Computed values

C54 TiSi2 (Fddd) was studied in r2SCAN, where its bulk modulus K equals 149 GPa. Experimentally, it has a bulk modulus of 148.9 GPa (single crystal, Hill average of Nakamura's measured elastic constants).

Within PBE, Reuss's bound, as under hydrostatic pressure, Ca(OH)2 (P-3m1) is found to have a bulk modulus K of 22 GPa. Experimentally, it has a bulk modulus of 39.6 GPa (trigonal portlandite (brucite group), single crystal, Brillouin spectroscopy).

tetragonal MoSi2 was studied in PBEsol, Reuss's bound at 300 K, on the crystal relaxed again in that, where its bulk modulus K equals 212 GPa. When it is measured, the bulk modulus is 210 GPa.

Within MS2, Reuss's bound, as under hydrostatic pressure, 2H-SnS2 is found to have a bulk modulus K of 7 GPa. Experimentally, SnS2 (P-3m1) has a bulk modulus of 29 GPa (berndtite, single crystal, linear P-V fit to 5 GPa, static compression).